Benchmark for BiCoC3O3 (I41/amd)

Volume: calculated: r²SCAN+rVV10 16.55 Å³/atom | expt.: 17.93 Å³/atom (diffraction)